Calculations on the (112̄0) surface plane of HgZnSe₂ (R3m) (slab thickness = 6.3 Å) with PBE yield a calculated direct gap Eg,dir of 1.165 eV. With PBEsol, we obtain for SnGeO4 (P21/c) a calculated direct gap Eg,dir of 0.621 eV. Calculations on NaSbTe₂ (P3m1) with PBEsol yield a calculated direct gap Eg,dir of 0.440 eV. In experiments on NaSbTe2 (alloy, Fm-3m), the band gap is 0.47 eV. With r2SCAN+D3(BJ), we obtain for InSbSeTe₂ (R3m) a calculated direct gap Eg,dir of 0.461 eV.